DFT results

| compound | symmetry | method | cell volume per atom [Å^3/atom] | measured |
|---|---|---|---|---|
| Sc3CSb | Pm-3m | r²SCAN+rVV10 | 18.2 | - |
| Ba4AsO2 | R-3m | rev-vdW-DF2 | 32.1 | - |
| ErHfN<sub>2</sub> | R-3m | r²SCAN | 12.6 | - |
| LaIr5 | P6/mmm | r²SCAN | 17.8 | volume = 17.68 Å³/atom (diffraction) |
| Al<sub>2</sub>Te<sub>2</sub>S | Cc | r²SCAN+rVV10 | 28.9 | - |
| BiReO<sub>5</sub> | P2<sub>1</sub>2<sub>1</sub>2<sub>1</sub> | r²SCAN | 17.9 | - |
| In<sub>5</sub>Os(BO<sub>3</sub>)<sub>6</sub> | P321 | r²SCAN | 10.3 | - |
| rock-salt calcium selenide | - | r²SCAN+rVV10 | 25.8 | - |
| Ba<sub>2</sub>SrTeO<sub>6</sub> | R-3 | r²SCAN | 15.9 | - |
| Na<sub>2</sub>AgSb | Cmcm | r²SCAN+rVV10 | 25.7 | volume = 26.50 Å³/atom (diffraction) |
| Nb<sub>2</sub>MoO<sub>8</sub> | P1 | r²SCAN | 14.1 | - |
| Zn<sub>2</sub>Be<sub>8</sub>PoTe<sub>9</sub> | Pm | r²SCAN+rVV10 | 23.8 | - |